First-principles data

When ordered CdSe0.25Te0.375S0.375 in Pm is calculated with PBE, the volume is 30.6 Å³/atom.
When Ti2TaNi2PdGe3 in Amm2 is calculated with PBEsol (remark: doubtful: the average over energy may be far from the value at the Fermi level itself, and can even change the other way), the density of states within about 0.2 eV of the Fermi level is 0.529 states/eV per atom.
When Ti2Ag in I4/mmm (+3% uniaxial strain along [110]) is calculated with PBEsol (remark: without LO-TO splitting), the highest zone-center phonon is 301 cm-1.
We ran vdW-DF-cx on CrVTe4 in P2/m and found that its volume is 25.6 Å³/atom.
We ran PBE on TiW4 in C2/m (-0.75% uniaxial strain parallel to [010]) and found that its volume is 16.0 Å³/atom.
We ran PBE on β-trigermanium tetranitride in P63/m (+2.4% isotropic strain within the (0001) plane) and found that its volume is 13.4 Å³/atom.
We ran SevenNet-0 (machine-learned potential) on Sn2GeC in P-4m2 (remark: doubtful: it relaxed to a cell whose proportions differ from the given one's by over 8%; without LO-TO splitting) and found that its highest zone-center phonon is 485 cm-1.
We ran PET-OMat-S+D3(BJ) (machine-learned potential) on tetragonal LaOCl in P4/nmm and found that its volume is 19.2 Å³/atom. In the lab, it shows a volume of 19.47 Å³/atom (293 K, diffraction).
We ran HSE06@PBE on NaSr2O6I in Fm-3m and found that its calculated band gap is 4.42 eV.
We ran PBEsol on Ge2Si3C3Sn2 in R3m (+2% isotropic strain within the (0001) plane) and found that its strain normal to the (0001) plane is -0.771 %.
We ran MACE-MPA-0 (machine-learned potential) on an isolated sheet of TaSbBr (fixed TaAsBr cell) (remark: without LO-TO splitting) and found that its highest zone-center phonon is 145 cm-1.
We ran AM05 on TiMoN2 in P63/mmc (-3% isotropic strain within the (0001) plane) and found that its lowest optical phonon at the zone centre (negative if imaginary) is 142.0 cm⁻¹.
We ran PBEsol on ordered SnS0.5Se0.5 in R-3m and found that its shear modulus (Hill average) is 31.02 GPa, its Young's modulus (Hill average) is 78.94 GPa, its elastic constant C11 is 97.80 GPa, its elastic constant C12 is 29.77 GPa, its elastic constant C13 is 46.24 GPa and its elastic constant C33 is 80.06 GPa.
We ran PBEsol on Y2InGaO6 in P-6m2 and found that its calculated band gap is 2.28 eV.
We ran PET-OMat-S (machine-learned potential) on KInHf2Se6 in Amm2 (under 4 GPa pressure) (remark: doubtful: the cell's symmetry or starting geometry may have kept it from a lower structure) and found that its volume is 27.2 Å³/atom.
We ran r2SCAN on NiCuIn in P3m1 and found that its density of states within about 0.2 eV of the Fermi level is 0.494 states/eV per atom.
We ran PET-OMat-S (machine-learned potential) on IrPt3Al4 in Pm (remark: without LO-TO splitting) and found that its highest zone-center phonon is 309 cm-1.
We ran PBEsol on ordered Hf0.25Zr0.5Ti0.25O2 in Pm (-1.5% isotropic strain within the (100) plane) and found that its energy relative to the unstrained cell is 6.270 meV/atom and its mean in-plane stress, positive in tension is -5.772 GPa.
We ran PET-MAD-S 1.6 (machine-learned potential) on tetragonal perovskite lead(II) titanate (-3.6% isotropic strain within the (110) plane) (remark: doubtful: it relaxed to a cell whose proportions differ from the given one's by over 8%) and found that its volume is 12.4 Å³/atom. Experiment gives unstrained PbTiO3 (P4mm) a volume of 12.67 Å³/atom (158 K, diffraction).
We ran r2SCAN on O3-type NaRuO2 (-3% uniaxial strain parallel to [0001]) and found that its largest spin moment on one atom is 0.855 μB.
We ran r2SCAN on ordered Ta1.5Nb0.5TiC3 in C2 (under 20 GPa pressure) and found that its calculated band gap is 0.00 eV.
We ran r2SCAN on SrV2Bi2O7 in R32 and found that its magnetic moment is 0.00 μB/atom.
We ran LDA on CrWB2 in Amm2 (+2.4% (100) biaxial strain, out-of-plane dimension fixed) and found that its density of states within about 0.2 eV of the Fermi level is 0.645 states/eV per atom, its mean Fermi velocity is 3.832 10⁵ m/s, its energy relative to the unstrained cell is 25.53 meV/atom and its mean in-plane stress, positive in tension is 17.65 GPa.
We ran GW (G0W0@PBE) on Sb2Se2Te in R-3m (+3% (0001) biaxial strain, out-of-plane dimension fixed) and found that its calculated band gap is 0.40 eV.